Computed values

NbMo4Si (Amm2) | PBEsol | bulk modulus B0: 246 GPa
Cr2SnGe3 (Amm2) | PET-OMat-S (machine-learned potential) | volume: 15.3 Å^3/atom
Sc3PtGa3Si2 (P-62m) | r2SCAN | ρ(300 K): 61.4 uOhm cm
ScInAl2N4 (P2/m), under an applied pressure of 2 GPa | PET-MAD-S 1.6 (machine-learned potential) | volume: 9.9 Å^3/atom
HgCd5Se2Te4 (P3m1) | r2SCAN | ΔEf: -0.55 eV atom⁻¹
B1 PbTe, uniaxial ε_[111] = +3.6%, ε⊥ = 0 | SevenNet-0 (machine-learned potential) (remark: without LO-TO splitting) | highest-frequency Γ mode without LO–TO splitting: 40 cm-1 [experimental value: unstrained PbTe (Fm-3m): highest zone-centre phonon = 31.7 cm⁻¹ (a transverse optical mode, at 300 K)]
BeCd3STe3 (R3m) | HSE06 | volume: 29.4 Å^3/atom
MnRu2As (Fm-3m) | PBEsol | ΔEf: -0.10 eV atom⁻¹
HfTeH2 (R3m) | PET-OMAD-S (machine-learned potential) | volume: 13.2 Å^3/atom
Ru4Al3In9 (P1), biaxial ε∥ = +1.2%, (001) plane | HSE06 | computed Eg (direct): 0.960 eV
In2Ga3N5 (I-4m2), under an applied pressure of 2 GPa | PET-OMat-S (machine-learned potential) | lowest zone-center optical phonon frequency (negative if imaginary): 84.67 cm-1
SrZn2Ga3 (P6/mmm) | r2SCAN | ρab (phonon-limited, 300 K): 14.71 uOhm cm | phonon-limited resistivity along the c axis at 300 K: 12.73 uOhm cm | e-ph coupling constant: 0.691 | electron mean free path at 300 K: 8.015 nm
Ta3NbMo3Pt (Pmmm) | PBEsol | bulk modulus B0: 248 GPa
AcCuOTe (P4/nmm) | DD-RSH-CAM | computed Eg: 2.67 eV
PdCoO2 delafossite | PBEsol | lowest zone-center optical phonon frequency (negative if imaginary): 161.1 cm-1
Sc4HfTiIn6 (I4/mmm), +2.25% biaxial strain in the (001) plane, other dimensions held | PBEsol (remark: doubtful: two programs disagree under PBEsol) | net magnetic moment μ: 0.13 μ_B/atom
Zr2CS (R3m) | SCAN | volume: 15.4 Å^3/atom [experimental value: Zr2CS (P63/mmc): volume = 15.12 Å³/atom (diffraction)]
Zr3NiCu2Al3 (P-62m) | PBEsol | lowest zone-center optical phonon frequency (negative if imaginary): 132.0 cm-1 | ρab (phonon-limited, 300 K): 97.05 uOhm cm | phonon-limited resistivity along the c axis at 300 K: 37.97 uOhm cm | e-ph coupling constant: 0.395 | electron mean free path at 300 K: 4.500 nm
Hf2S (P-3m1) | LDA | N(E) within ~0.2 eV of EF: 0.283 states/eV per atom | average vF: 4.672 10⁵ m/s
Ta2Ti4C3N3 (P3m1) | r2SCAN | computed Eg: 0.00 eV
Ni3Ag2Bi (P-6m2) | revTPSS (remark: doubtful: it includes the strain energy of another functional's geometry) | ΔEf: 0.28 eV atom⁻¹
BaRh2In (R-3m) | r2SCAN | ρ(300 K): 52.1 uOhm cm
Ti2Mo (Fmmm), lattice fixed to that of V2Mo | HSE06 | computed Eg: 0.00 eV
MgCdSn2O6 (Pm) | LDA | conduction-band effective mass: 0.24 m₀
C11b Cr2Al (I4/mmm), +2% uniaxial strain along [100], other dimensions held | HSE06 | lowest zone-center optical phonon frequency (negative if imaginary): 240.5 cm-1
WMoCuAl9 (P312) | HSE06 (remark: doubtful: it includes the strain energy of another functional's geometry) | ΔEf: -0.15 eV atom⁻¹
Sc3AlN4 (Pm-3m), under an applied pressure of 10 GPa | PBEsol on HSE06 bands+SOC | electron mobility (directional average, 300 K): 241.9 cm² V⁻¹ s⁻¹ | hole mobility μh at 300 K (averaged over directions): 163.3 cm² V⁻¹ s⁻¹
LiGaSeS (I212121) | TASK | conduction-band effective mass: 0.52 m₀
Sr2Ag3In (Cm) | HSE06 | lowest zone-center optical phonon frequency (negative if imaginary): 57.52 cm-1
TiRuNiAl (F-43m) | LDA | ΔEf: -0.68 eV atom⁻¹
LuPtP (Amm2) | r2SCAN | volume: 18.2 Å^3/atom
In2GaAl2P5 (R3m), under an applied pressure of 1 GPa | rev-vdW-DF2 | computed Eg: 0.99 eV